DFT-r2SCAN gives a (111) slab of vacancy-ordered double perovskite Cs2TeBr6 (space group Fm-3m, no. 225) (6.3 Å thick) an E_vac − E_CBM of 3.65 eV.

HSE06+D3(BJ) predicts that substitutional F on the O site (FO) (next to 1 Cd and 3 Sn) in monoclinic cadmium tin zinc oxide (CdSn2ZnO4) (space group Pm, no. 6) (1 of 16 replaced) has a calculated largest eigenvalue gap in the neighborhood of the Fermi level of 0.777 eV and a calculated E_LUMO − E_HOMO of 0.000 eV.

DFT-HSE06 gives trigonal CdZn5S4Te2 (space group P3m1, no. 156) a calculated largest eigenvalue gap in the neighborhood of the Fermi level of 1.136 eV and a calculated E_LUMO − E_HOMO of 1.136 eV.

GW (G0W0@r2SCAN) gives substitutional N on the O site (NO) (next to 2 Cd and 2 Zn) in orthorhombic ordered Cd0.2Zn0.8O (space group Imm2, no. 44) (1 of 15 replaced) a calculated largest eigenvalue gap in the neighborhood of the Fermi level of 1.126 eV and a calculated E_LUMO − E_HOMO of 1.126 eV.

DFT-PBEsol predicts that a neutral Sb vacancy (VSb) (site 1 of 2) in monoclinic Al8PAs5Sb2 (space group Cm, no. 8) (48-atom host supercell) has a total spin magnetic moment of the cell of 0.995 μB and a highest spin magnetic moment among all atomic sites of 0.074 μB.

Measurements on Ga2Te5 (I4/m) find a smallest direct gap of 1.36 eV (film, optical absorption corrected for scattering). DD-r2SCANH gives substitutional Nb on the Ga site (NbGa) in tetragonal gallium telluride (Ga2Te5) (space group I4/m, no. 87) (with 12.5% niobium) a calculated largest eigenvalue gap in the neighborhood of the Fermi level of 0.872 eV, a calculated E_LUMO − E_HOMO of 0.872 eV, a total spin magnetic moment of the cell of 2 μB and a highest spin magnetic moment among all atomic sites of 1.403 μB.

DFT-r2SCAN gives a (110) slab of cubic intermetallic Nb2VMo (space group F-43m, no. 216) (4.5 Å thick) a N(E) within ~0.2 eV of E_F of 1.380 states/eV per atom.

DFT-r2SCAN gives substitutional Sb on the S site (SbS) in orthorhombic indium sulfide (InS) (space group Pnnm, no. 58) (1 of 16 replaced) (remark: doubtful) a substitutional energy of 2.40 eV.

rVV10 gives substitutional Se on the S site (SeS) (site 1 of 8) in monoclinic tantalum tungsten molybdenum sulfide (TaW2MoS8) (space group Cm, no. 8) (1 of 32 replaced) (remark: doubtful: it relaxed to a cell whose proportions differ from the given one's by over 8%) a N(E) within ~0.4 eV of E_F of 0.273 states/eV per atom.

PBEsol+DMFT predicts that a (001) slab of cubic titanium tin telluride (Ti4SnTe8) (space group F-43m, no. 216) (16.9 Å thick) has a long-time d-shell moment in the paramagnet (maximum over sites) of 0.490 μB, a max. instantaneous d moment of 1.660 μB and a quasiparticle mass renormalization of 1.453.

DFT-HSE06 predicts that a (110) slab of monoclinic intermetallic Pt2Ni8Ga (space group C2/m, no. 12) (3.5 Å thick) has a work function Φ of 4.52 eV.

BEEF-vdW predicts that a (100) slab of Ba3Al2GeSi (roughly 11 angstroms thick, using the ordered phase's crystallographic axes, outermost aluminum atoms replaced by magnesium) has a N(E) within ~0.2 eV of E_F of 0.753 states/eV per atom.

DFT-PBEsol gives a (001) slab of intermetallic YZn3 (t ≈ 10 Å, outermost Zn atoms replaced with Li) a work function Φ of 2.62 eV.

DFT-HSE06 predicts that a (100) film of SrAg5In (about 7 Å thick, with Au for the outermost Ag) has a N(E) within ~0.2 eV of E_F of 0.287 states/eV per atom.

DFT-HSE06 gives substitutional H on the O site (HO) (site 4 of 4) in monoclinic barium lead zirconium oxide (BaPbZr2O6) (space group Cm, no. 8) (1 of 18 replaced) (remark: doubtful: it includes the strain energy of another functional's geometry) a substitutional energy of 5.47 eV.

DFT-HSE06 gives a neutral H self-interstitial (H_{i}) in cubic francium palladium hydride (Fr2PdH6) (space group Fm-3m, no. 225) (36-atom host supercell) a calculated largest eigenvalue gap in the neighborhood of the Fermi level of 3.030 eV, a calculated E_LUMO − E_HOMO of 3.030 eV and a total spin magnetic moment of the cell of 1 μB.

DFT (LDA) predicts that a (10-10) slab of hexagonal copper silicide (Cu2Si) (space group P-62m, no. 189) (21.9 Å thick) (remark: doubtful: it includes the strain energy of another functional's geometry) has a surface energy γ of 1.42 J/m^2.

DFT-PBEsol gives monoclinic Sc5SiSe3S (space group Cm, no. 8) a N(E) within ~0.4 eV of E_F of 0.445 states/eV per atom, a G_VRH of 53.96 GPa, a Hill Young's modulus E_H of 135.0 GPa, a highest Gamma-point phonon wavenumber of the calculated cell of 369.2 cm^-1, an excess enthalpy over a mechanical mixture of I4/m Sc5SiSe4 and I4/m Sc5SiS4 of 6.142 meV atom⁻¹ and a Poisson's ratio ν_H in the Hill approximation of 0.251.

DD-RSH-CAM gives monoclinic bismuth indium sulfide (Bi3InS6) (space group Cm, no. 8) a calculated largest eigenvalue gap in the neighborhood of the Fermi level of 1.492 eV and a calculated E_LUMO − E_HOMO of 1.492 eV.

SCAN gives Zn substituting for Si (site 1 of 2) in α-Si3N4 (space group P31c) (1 in 12) a total spin magnetic moment of the cell of 2 μB and a highest spin magnetic moment among all atomic sites of 0.401 μB.

r2SCAN+rVV10 gives a neutral Rh vacancy (VRh) (14-fold site) in tetragonal intermetallic Ru2Rh3CoAl6 (space group I4/mmm, no. 139) (supercell size: 24 atoms, reference: pure elements) (remark: doubtful) a ΔE_f of 2.82 eV.

DFT-PBEsol gives tetragonal barium palladium germanide (BaPd4Ge4) (space group I4/m, no. 87) a volume of 19.6 Å3/atom.

r2SCAN+SOC predicts that a neutral Rh-on-Sn antisite defect (RhSn) in orthorhombic intermetallic RhPtPdSn (space group Pmmm, no. 47) (supercell size: 32 atoms, reference: pure elements) (remark: doubtful: it includes the strain energy of another functional's geometry) has a ΔE_f of 2.32 eV.

optB88-vdW gives a neutral Ga-on-Y antisite defect (GaY) in tetragonal intermetallic Y2PtCu4Ga3 (space group P-4m2, no. 115) (30-atom host supercell) a N(E) within ~0.4 eV of E_F of 0.483 states/eV per atom.

DFT-r2SCAN gives a (10-10) slab of hexagonal intermetallic UHg2 (space group P6/mmm, no. 191) (8.8 Å thick) a work function Φ of 4.38 eV.

Experimentally, undoped Al2O3 (θ, C2/m) has a band gap of 7.4 eV. DFT-HSE06 predicts that P substituting for Al (6-fold site) in θ-Al2O3 (space group C2/m) (1 in 12) has a calculated largest eigenvalue gap in the neighborhood of the Fermi level of 4.418 eV and a calculated E_LUMO − E_HOMO of 4.418 eV.

DFT-HSE06 gives As substituting for Te in KAuTe2 (space group P4/mbm) (1 in 16) a calculated largest eigenvalue gap in the neighborhood of the Fermi level of 0.796 eV, a calculated E_LUMO − E_HOMO of 0.796 eV, a total spin magnetic moment of the cell of 1 μB and a highest spin magnetic moment among all atomic sites of 0.350 μB.

DFT-r2SCAN gives ZrCuAl (space group P-6m2) a N(E) within ~0.4 eV of E_F of 0.541 states/eV per atom.

DFT-r2SCAN predicts that a (11-20) slab of rhombohedral ordered Cd0.4Zn0.6Se (space group R3m, no. 160) (4.1 Å thick) has an ionization potential of 6.06 eV.

MACE-MPA-0 (machine-learned potential) gives a neutral Pt-on-Zn antisite defect (PtZn) in hexagonal intermetallic La3Pt2NiZn3 (space group P-62m, no. 189) (supercell size: 27 atoms, reference: pure elements) a ΔE_f of -0.92 eV.

DFT-r2SCAN predicts that monoclinic indium tin iodide (InSnI3) (space group C2/m, no. 12) has a volume of 41.9 Å3/atom.

DFT-PBEsol predicts that monoclinic gold copper fluoride (AuCuF6) (space group C2, no. 5) has a volume of 12.4 Å3/atom.